{"compound": "Ba2ZrTiO6", "space_group": "P4/mmm", "system": "at 4 GPa", "method": "PBEsol", "lattice constant a [Å]": 4.069, "lattice constant c [Å]": 8.070, "density [g/cm³]": 6.335, "mean distance to the nearest neighbour [Å]": 2.156, "shortest distance from Ba to its first shell of neighbours [Å]": 2.809, "longest distance from Ba to its first shell of neighbours [Å]": 2.923}
{"compound": "CuAl₂", "space_group": "I4/mmm", "system": "(001)-plane biaxial strain: -1.2%", "method": "r2SCAN", "volume [Å³ per atom]": 14, "experiment": "unstrained CuAl2 (I4/mcm): volume 14.96 Å³/atom (diffraction)"}
{"compound": "B₂NAs", "space_group": "P-6m2", "method": "rev-vdW-DF2", "lattice constant a [Å]": 3.055, "density [g/cm³]": 3.428, "mean distance to the nearest neighbour [Å]": 1.764}
{"compound": "CNH6F", "system": "sheet", "method": "PBE", "remark": "doubtful", "electron affinity [eV]": 2.6}
{"compound": "LaZrNO₂", "space_group": "Pmma", "system": "under 2.5 GPa pressure", "method": "PBEsol", "electron effective mass [electron masses]": 0.49}
{"compound": "ZrSnS₃Se", "space_group": "P3m1", "method": "rev-vdW-DF2", "theoretical smallest direct gap [eV]": 1.257}
{"compound": "Sn2SSe3", "space_group": "C2/m", "method": "HSE06@PBE", "theoretical band gap [eV]": 1.1}
{"compound": "RuCoSi₄", "space_group": "R-3m", "method": "LDA", "density of states within about 0.4 eV of the Fermi level [states/eV per atom]": 0.402}
{"compound": "W₂MoReS₈", "space_group": "P3m1", "system": "(11-20)-plane biaxial strain: +0.8%", "method": "PBE+D3(BJ)", "density of states within about 0.4 eV of the Fermi level [states/eV per atom]": 0.253, "energy relative to the unstrained cell [meV/atom]": 0.798, "mean in-plane stress, positive in tension [GPa]": 1.077}
{"compound": "CdSnCu₂O₄", "space_group": "C2", "method": "HSE06", "largest spin moment on one atom [μB]": 0.691}
{"compound": "CdSbS₃", "space_group": "C2/m", "method": "optB88-vdW", "volume [Å³ per atom]": 25}
{"compound": "BaSr2Ti3O9", "space_group": "P-3m1", "method": "SevenNet-0 (machine-learned potential)", "lowest optical phonon at the zone centre (negative if imaginary) [cm⁻¹]": -160.7}
{"compound": "PtSSe", "space_group": "P-1", "system": "P-1 configuration, 62% heteroatomic pairs", "method": "PET-OMAD-S (machine-learned potential)", "remark": "doubtful: it includes the strain energy of another functional's geometry", "formation energy [eV per atom]": -0.4}
{"compound": "NiO", "space_group": "R-3m", "system": "[1-100], [0001] shear strain component = +1.8%", "method": "PBEsol", "mean distance to the nearest neighbour [Å]": 2.051, "shortest distance from O to its first shell of neighbours [Å]": 2.051, "longest distance from O to its first shell of neighbours [Å]": 2.078}
{"compound": "RhCo₂Ni", "space_group": "Pmm2", "system": "-1.2% strain applied along the [010] axis", "method": "PBEsol", "magnetic moment [μB per atom]": 1.2}
{"compound": "CuCdS₂", "space_group": "C2/m", "method": "PET-OMAD-S (machine-learned potential)", "remark": "without LO-TO splitting", "highest zone-center phonon [cm⁻¹]": 319}
{"compound": "RuWO₅", "space_group": "Amm2", "system": "(100)-plane biaxial strain: +1.5%", "method": "PET-OMat-S (machine-learned potential)", "volume [Å³ per atom]": 14}
{"compound": "ScPO₄", "space_group": "I-4", "method": "revPBE+D3(BJ)-ATM", "remark": "without LO-TO splitting", "highest zone-center phonon [cm⁻¹]": 1005}
{"compound": "PtS", "space_group": "P4₂/m", "system": "at the lattice parameters of PdS", "method": "PBE", "remark": "doubtful: the gap is so narrow that the bands may be inverted", "hole mass (harmonic mean over directions) [m_e]": 0.712}
{"compound": "Mn₃SnO", "space_group": "R-3m", "method": "PBE", "density of states within about 0.4 eV of the Fermi level [states/eV per atom]": 0.745, "largest spin moment on one atom [μB]": 2.786}
{"compound": "In₂AlAsSb₂", "space_group": "P3m1", "system": "(0001)-plane biaxial strain: -0.8%", "method": "MACE-MPA-0 (machine-learned potential)", "energy relative to the unstrained cell [meV/atom]": 1.112, "mean in-plane stress, positive in tension [GPa]": -0.712}
{"compound": "Fe₇Mo", "space_group": "Im-3m", "method": "MACE-MPA-0 (machine-learned potential)", "volume [Å³ per atom]": 12}
{"compound": "w-BN", "system": "biaxially strained by +3% in the (0001) plane, cell otherwise fixed", "method": "PBEsol", "mean distance to the nearest neighbour [Å]": 1.577, "shortest distance from N to its first shell of neighbours [Å]": 1.577, "longest distance from N to its first shell of neighbours [Å]": 1.601}
{"compound": "Li2TaNbO6", "space_group": "R3", "method": "HSE06@PBE", "theoretical band gap [eV]": 5.5}